DFT results

sphalerite zinc telluride, (110) surface plane, slab thickness = 8.6 Å | HSE06@PBE | calculated bandgap 2.64 eV; vs measured: bulk ZnTe (F-43m): band gap = 2.26 eV